Simulation summary

RbClF (I4/mmm)
functional: PBEsol+D3(BJ)
remark: without LO-TO splitting
top optical phonon: 435 cm⁻¹

ordered Sn$_{0.125}$Ge$_{0.25}$Si$_{0.625}$ (Pmm2)
functional: DFT (PBEsol)
remark: without LO-TO splitting
top optical phonon: 461 cm⁻¹

BeCdSi$_{2}$As$_{4}$ (I-4)
functional: DFT (PBEsol)
remark: doubtful
static permittivity: 14.1

ScInAlN3 (P3m1), -1.5% uniaxial strain along [1-100]
functional: TPSS
energy relative to the unstrained cell: 2.703 meV/atom
uniaxial stress, positive in tension: -5.041 GPa

Pt2AgB (P-3m1)
functional: SevenNet-0 (machine-learned potential)
energy of formation: -0.12 eV per atom

Hf2CoZnGe2 (P3m1)
functional: r2SCAN meta-GGA
density: 10.88 g/cm³
mean distance to the nearest neighbour: 2.531 Å
lattice constant a: 4.154 Å
lattice constant c: 6.396 Å
mean distance from the Zn site to its 7 nearest neighbours: 2.652 Å

Y2OS2 (Ibam)
functional: DFT-LDA
volume: 18.2 Å³ per atom
lab value: Y2OS2 (P21/c): volume 19.20 Å³/atom (293 K, diffraction)

MnP-type palladium monosilicide
functional: r2SCAN meta-GGA
longest distance from Pd to its first shell of neighbours: 2.913 Å

hcp cadmium metal
functional: MS0
density of states within about 0.4 eV of the Fermi level: 0.214 states/eV per atom

K$_{2}$PbSe$_{2}$O$_{8}$ (R-3m)
functional: HSE06 hybrid DFT
volume: 15.7 Å³ per atom

ordered Li$_{3}$As$_{0.5}$P$_{0.5}$ (P-6m2)
functional: DFT (PBEsol)
energy of formation: -0.71 eV per atom

ordered Sn$_{0.5}$Ge$_{0.125}$Si$_{0.375}$ (R3m), +4.5% shear strain between [1-100] and [0001]
functional: DFT (PBEsol)
lowest optical phonon at the zone centre (negative if imaginary): 26.42 cm⁻¹

YAlF$_{6}$ (Fm-3m), +3% biaxial strain in the (001) plane
functional: BLYP
lowest optical phonon at the zone centre (negative if imaginary): 72.16 cm⁻¹
mean electronic relative permittivity: 1.921
long-wavelength refractive index (mean over directions): 1.386
birefringence (extraordinary less ordinary index): -0.006

Ba$_{2}$SrCdS$_{4}$ (Cmmm)
functional: r2SCAN meta-GGA
energy of formation: -1.90 eV per atom

TaAlF6 (Fm-3m)
functional: SevenNet-l3i5 (machine-learned potential)
elastic constant C11: 4.55 GPa
elastic constant C12: 15.92 GPa
elastic constant C44: 0.36 GPa

In2GaAlP4 (I-4)
functional: HSE06 hybrid DFT
calculated band gap: 2.29 eV
lab value: Al0.25Ga0.25In0.5P (alloy, F-43m): band gap 2.25 eV (disordered alloy, at direct-indirect crossover composition)

Zr4V3CrGe4 (C2/m)
functional: r2SCAN meta-GGA
density of states within about 0.4 eV of the Fermi level: 0.477 states/eV per atom

Zr$_{2}$Ti$_{2}$Ru (R-3m)
functional: MACE-MPA-0 (machine-learned potential)
volume: 18.3 Å³ per atom

MgPb2I6 (C2/m), +1.5% uniaxial strain along [010]
functional: rVV10
volume: 40.9 Å³ per atom

CsZnBiBr$_{6}$ (P312)
functional: HISS
calculated smallest direct gap: 4.697 eV

RuSn (Pm-3m)
functional: WC
remark: without LO-TO splitting
top optical phonon: 163 cm⁻¹

SrMgAl$_{4}$ (P6/mmm), +2% uniaxial strain along [11-20], other dimensions held
functional: DFT (PBEsol)
calculated band gap: 0.00 eV

Al2CO (R-3m), +2.25% biaxial strain in the (10-10) plane, other dimensions held
functional: PET-OMat-S (machine-learned potential)
energy relative to the unstrained cell: 13.40 meV/atom
mean in-plane stress, positive in tension: 8.823 GPa

Co$_{4}$Ga$_{3}$Ge (P4/mmm)
functional: DFT (PBEsol)
remark: without LO-TO splitting
top optical phonon: 246 cm⁻¹

Zr$_{2}$MoAu (P4/mmm)
functional: WC
lowest optical phonon at the zone centre (negative if imaginary): 108.4 cm⁻¹

Zn$_{2}$Pb$_{3}$Te$_{5}$ (I-4m2)
functional: B3PW91
calculated smallest direct gap: 1.550 eV

lithium azide (LiN$_{3}$) (C2/m)
functional: r2SCAN meta-GGA
lattice constant a: 5.541 Å
lattice constant b: 3.295 Å
lattice constant c: 4.849 Å
density: 1.901 g/cm³
mean distance to the nearest neighbour: 1.423 Å
mean distance from Li to its 6 nearest neighbours: 2.237 Å
lab value: a = 5.627, b = 3.319, c = 4.979 Å (on the paper's own axes), density 1.83 g/cm³ (monoclinic)

CoGa$_{2}$ (P4/mmm), +1% biaxial strain in the (110) plane
functional: DFT (PBEsol)
electron-phonon coupling constant λ: 0.348
electrons' mean free path at 300 K: 11.26 nm

aurous sulfide (Au$_{2}$S) (Pn-3m)
functional: r2SCAN meta-GGA
calculated smallest direct gap: 2.437 eV

BaSrRhGe (R3m)
functional: HSE06 hybrid DFT
calculated band gap: 0.00 eV

Pb$_{2}$TiNbO$_{6}$ (P4/mmm), +1% biaxial strain in the (001) plane
functional: DFT (PBEsol)
density of states within about 0.2 eV of the Fermi level: 0.250 states/eV per atom
energy relative to the unstrained cell: 2.888 meV/atom
mean in-plane stress, positive in tension: 3.556 GPa

K2PtSeS (C2/c)
functional: PET-OMat-S (machine-learned potential)
bulk modulus: 30 GPa